First-principles data

When iron nitride (Fe$_3$N$_2$) (space group I4/mmm) is calculated with DFT-r2SCAN (remark: not the ground state), the net magnetic moment μ is 0.00 μB/atom.

When Li2CaThTe4 (space group P2/m) is calculated with DFT-r2SCAN, the calculated E$_g$ (direct) is 1.412 eV.

We ran DFT-PBEsol on titanium tantalum niobium nitride (TiTa$_3$Nb$_2$N$_6$) (space group R32) and found that its V/N is 10.3 Å³ per atom.

When Au$_2$AlAsS$_4$ (space group P1) is calculated with DFT-PBEsol, the formation enthalpy is -0.28 eV per atom.

We ran DFT-r2SCAN on ordered In$_{0.5}$Ga$_{0.5}$As$_{0.5}$Sb$_{0.5}$ (space group Pmm2) (-4.5% axial strain along [100] at fixed cross-section) and found that its strain-induced change in total energy is 19.39 meV atom⁻¹ and its uniaxial stress (tension positive) is -4.952 GPa.

We ran PET-OMAD-S (machine-learned potential) on SrPtAs2 (space group P2/m) and found that its formation enthalpy is -0.80 eV per atom.

We ran DFT-HSE06 on tetragonal Ag2 Ge1 S4 Zn1 (space group I4̄2m) and found that its crystallographic density D$_x$ is 4.596 g/cm3, its average nearest-neighbor distance ⟨d$_{NN}$⟩ is 2.334 angstrom, its a-axis length is 5.361 angstrom, its lattice constant c is 12.12 angstrom and its mean interatomic distance between silver and its 4 nearest neighbouring atoms is 2.558 angstrom. In the lab, it shows a = 5.75, c = 10.343 Å (tetragonal). In the lab, Ag2 Ge1 S4 Zn1 (tetragonal) shows a density of 4.6799 g/cm³ (calculated from X-ray lattice parameters).

When magnesium aluminate spinel (-1.2% [111] uniaxial strain) is calculated with DFT-r2SCAN (remark: without LO-TO splitting), the ω$_{max}$(Γ) is 776 1/cm. When unstrained MgAl2O4 (cubic spinel, Fd-3m) is measured, the highest zone-centre phonon is 768 cm⁻¹ (single crystal, confocal Raman).